Calculated properties

Fe3CoPtNi (space group P3m1) / EAM (force field) / Voigt–Reuss–Hill shear modulus: 75.20 GPa / VRH Young's modulus: 201.5 GPa / C11: 353.4 GPa / C12: 157.0 GPa / C13: 126.6 GPa / C33: 358.1 GPa
Ni3Cl5Br (space group Cm), freestanding sheet, 2 layers / vdW-DF2 (remark: doubtful) / electron affinity χ: 5.94 eV
GeCSi10 (space group P1) / PBE / unit-cell parameter a: 3.777 Å / b-axis length: 7.534 Å / lattice parameter c: 8.403 Å
CoNiSi4 (space group C2/m) / PBEsol / formation energy: -0.55 eV atom⁻¹
Mg2CdHgTe4(010) surface (space group Cm), 4.7 Å film / PET-OMat-S (machine-learned potential) / surface energy: 0.19 J/m2
MnSb2F12, Sn substituting for Sb in a sheet, 25% Sn / PBEsol (remark: doubtful) / VBM depth below vacuum: 8.65 eV
MgCu4Sn (space group F-43m), neutral Sn-on-Cu antisite, 24-atom cell / PBEsol / density of states within about 0.4 eV of the Fermi energy: 0.234 states/eV per atom
CuAlGeSe4 (space group I-4), mercury atom occupying an aluminum lattice site, 1 in 5 / PBEsol / ΔE_sub: 2.09 eV
B20 CoSi (space group P213), (001) surface, 6.6 Å film / PBE (remark: doubtful: it includes the strain energy of another functional's geometry) / surface energy: 1.88 J/m2
InGa2As2Sb (space group Cm), neutral indium-on-gallium antisite defect, under -1% of biaxial strain in the (001) plane (on the ordered crystal's own axes), 30-atom cell / PBEsol / average nearest-neighbor outward relaxation at the defect site: 0.137 Å / maximum change in position of a host atom: 0.146 Å
CdCl2(001) surface (space group Pnnm), 7.8 Å film / r²SCAN / surface energy: 0.29 J/m2
FeB-type TiSi (space group Pnma) / PW91 / density of states within about 0.4 eV of the Fermi energy: 0.426 states/eV per atom
NiRhCuAl (space group Pmm2) / PBE (remark: doubtful: it includes the strain energy of another functional's geometry) / formation energy: -0.25 eV atom⁻¹
MnCoF4, (100)-oriented film, about 10 Å thick ({110} on the underlying tetragonal axes) / r²SCAN (remark: not the ground state) / electron affinity χ: 4.95 eV
hexagonal LaCl3 (space group P63/m) / PET-OMAD-S+D3(BJ) (machine-learned potential) / formation energy: -2.09 eV atom⁻¹ [measured: formation enthalpy = -1105 kJ/mol (298 K)]
Ga3PAs2(100) surface (space group I-4m2), 4.0 Å film / PBEsol+D3 / theoretical band gap: 1.47 eV
SnC (space group P6_3mc), neutral vacant tin site (site 1 of 2), 32-atom cell / PBEsol / average nearest-neighbor outward relaxation at the defect site: 0.196 Å / maximum change in position of a host atom: 0.211 Å
Sn2S3Se, freestanding sheet / PBEsol / unit-cell parameter a: 3.682 Å / b-axis length: 12.73 Å / mean nearest-neighbor separation: 2.585 Å / thickness d from the bottommost to the topmost atom: 3.283 Å / average distance between S and its 3 nearest neighbours: 2.575 Å
rock salt PbSe / PBEsol / bulk modulus: 54 GPa [measured: bulk modulus = 54.1 GPa]
TiPBr (space group P3m1), silicon atom occupying a phosphorus lattice site, 1 in 9 / rVV10 / net magnetic moment of the simulation cell (spin only): 1 μ_B / largest local spin magnetic moment μ_spin: 0.153 μ_B
LiRuGa2, (110)-oriented film, about 11 Å thick, with Ge for the outermost Ga / PBE / mean nearest-neighbor separation: 2.586 Å / thickness d from the bottommost to the topmost atom: 9.008 Å / shortest interatomic distance between a substituted site and the remainder of the film: 2.550 Å
ZrSn2S6, freestanding sheet / MACE-MPA-0+D3(BJ) (machine-learned potential) / formation energy: -0.78 eV atom⁻¹
Ta2O5 (space group Pbam) / r²SCAN / unit-cell parameter a: 5.635 Å / b-axis length: 12.03 Å / lattice parameter c: 3.569 Å
zircon (ZrSiO4) / LDA / formation energy: -3.56 eV atom⁻¹ [measured: formation enthalpy = -2023.8 kJ/mol (zircon, 298 K)]
GeSc2Te4(100) surface (space group I-4m2), 5.9 Å film / PBE / VBM depth below vacuum: 5.00 eV
TiTaRu2(110) surface (space group P4/mmm), 8.7 Å film / rev-vdW-DF2 / density of states within about 0.2 eV of the Fermi energy: 0.688 states/eV per atom
PdPtSi2(100) surface (space group Pmn2_1), 3.6 Å film / r²SCAN (remark: doubtful: it includes the strain energy of another functional's geometry) / surface energy: 1.26 J/m2
MnZnO3 (space group R32), lanthanum atom occupying a manganese lattice site, 1 in 8 / PBEsol / unit-cell parameter a: 5.116 Å / lattice parameter c: 13.22 Å / average of the 6 shortest interatomic distances from the doping site: 2.408 Å / change in average atomic volume: 4.577 %
MoAl5 (space group P-1), neutral Al vacancy (next to 9 Al and 3 Mo), 36-atom cell, Mo-rich / PBE / defect formation enthalpy ΔHf: 0.88 eV
NbSi2C3 (space group P3m1) / RPBE / density of states within about 0.4 eV of the Fermi energy: 0.364 states/eV per atom
InGaS2 (space group R3m) / PBE+D3 / electron effective mass m*: 0.16 m₀
Ag2CuSn (space group Pmmn) / PET-OMat-S (machine-learned potential) / formation energy: 0.04 eV atom⁻¹